DFT results

orthorhombic Sc3AlN2 (#63) was studied in DFT (r2SCAN), where its volume per atom equals 14.2 A^3/atom.
Sc2OSe2 (P21/c) was studied in DFT (r2SCAN), where its volume per atom equals 19.1 A^3/atom.
Within r²SCAN+rVV10, monoclinic Ta6Nb3Te2S3 (#11) is found to have a volume per atom of 18.8 A^3/atom.
Within DFT (r2SCAN), rhombohedral MgPt3Ga3 (#160) is found to have a volume per atom of 16.1 A^3/atom.
Within DFT (r2SCAN), rhombohedral Zr2TaC (#166) is found to have a volume per atom of 17.3 A^3/atom.
Within DFT (r2SCAN), orthorhombic HfZr2N (#71) is found to have a volume per atom of 18.1 A^3/atom.
Within DFT (r2SCAN), Ti3SnO8 (P2) is found to have a volume per atom of 10.8 A^3/atom.
thortveitite-type calcium pyroarsenate was studied in DFT (r2SCAN), where its volume per atom equals 14.4 A^3/atom.
Within hybrid DFT (HSE06), orthorhombic ScInS3 (#36) is found to have a volume per atom of 25.2 A^3/atom.
rhombohedral BiSb3Te3 (#160) was studied in r²SCAN+rVV10, where its volume per atom equals 32.9 A^3/atom.
orthorhombic Bi2TeSe2 (#62) was studied in r²SCAN+rVV10, where its volume per atom equals 30.6 A^3/atom. In the lab, Bi2TeSe2 (R-3m) shows a volume of 29.43 Å³/atom (diffraction).
orthorhombic Ti6InBi (#38) was studied in DFT (PBEsol), where its volume per atom equals 17.8 A^3/atom.
Zn3InO4 (I-42m) was studied in DFT (r2SCAN), where its volume per atom equals 13.1 A^3/atom.
CaTi2SnO6 (Pmc21) was studied in hybrid DFT (HSE06), where its volume per atom equals 11.9 A^3/atom.
orthorhombic Ni3RuSi2 (#26) was studied in DFT (r2SCAN), where its volume per atom equals 11.4 A^3/atom.
SrNb4O10 (P1) was studied in DFT (r2SCAN), where its volume per atom equals 12.7 A^3/atom.
Within DFT (PBEsol), orthorhombic Sc3Cu4Ge4 (#71) is found to have a volume per atom of 15.4 A^3/atom.
Within r²SCAN+rVV10, trigonal Sc4AsTe3 (#164) is found to have a volume per atom of 23.9 A^3/atom.
Within DFT (r2SCAN), orthorhombic HfTa4B6 (#65) is found to have a volume per atom of 10.8 A^3/atom.
Within DFT (r2SCAN), orthorhombic MgCr2V2S8 (#44) is found to have a volume per atom of 18.8 A^3/atom.
Na2Ca3I8 (C2/m) was studied in hybrid DFT (HSE06), where its volume per atom equals 42.6 A^3/atom.
orthorhombic HgCdPCl (#33) was studied in r²SCAN+rVV10, where its volume per atom equals 28.9 A^3/atom.
Within DFT (r2SCAN), rhombohedral MgZnTeSe (#160) is found to have a volume per atom of 27.6 A^3/atom.
Within DFT (r2SCAN), tetragonal MgPd2In4 (#123) is found to have a volume per atom of 20.2 A^3/atom.
orthorhombic Y(OH)S (#62) was studied in DFT (r2SCAN), where its volume per atom equals 13.9 A^3/atom.
Within r²SCAN+U, orthorhombic NaCaMnO4 (#63) is found to have a volume per atom of 13.6 A^3/atom.
tetragonal tetrasulfur tetranitride (#121) was studied in DFT (r2SCAN), where its volume per atom equals 20.3 A^3/atom.
Within r²SCAN+U, monoclinic LaCrO4Cl (#14) is found to have a volume per atom of 16.9 A^3/atom.
Within DFT (r2SCAN), trigonal NaZr3Te6 (#162) is found to have a volume per atom of 33.1 A^3/atom.
Within DFT (r2SCAN), trigonal Hf2Pt3Zn (#164) is found to have a volume per atom of 17.1 A^3/atom.
cubic Mg3Cr2Si3O12 (#230) was studied in DFT (r2SCAN), where its volume per atom equals 9.8 A^3/atom. Experimentally, Mg3Cr2Si3O12 (Ia-3d) has a volume of 9.86 Å³/atom (diffraction).
Magnéli phase tetratitanium heptoxide was studied in DFT (r2SCAN), where its volume per atom equals 10.6 A^3/atom. In the lab, it shows a volume of 10.57 Å³/atom (diffraction).